DFT results

formula & symmetry & functional & theoretical bandgap [eV] & experimental value \\
\hline
ordered Sn$_{0.5}$Ge$_{0.5}$Se & Pm & HSE06 & 0.63 & - \\
MnSiN$_2$ & Pna2$_1$ & HSE06 & 3.83 & band gap = 3.5 eV (powder, diffuse reflectance) \\